Benchmark for CsCl-type LuRh

Volume
- calculated, r2SCAN+rVV10: 18.26 Å³/atom
- calculated, r2SCAN meta-GGA: 18.51 Å³/atom
- calculated, DFT (PBE): 18.98 Å³/atom
- measured: 18.50 Å³/atom (diffraction)
- measured: 18.53 Å³/atom (diffraction)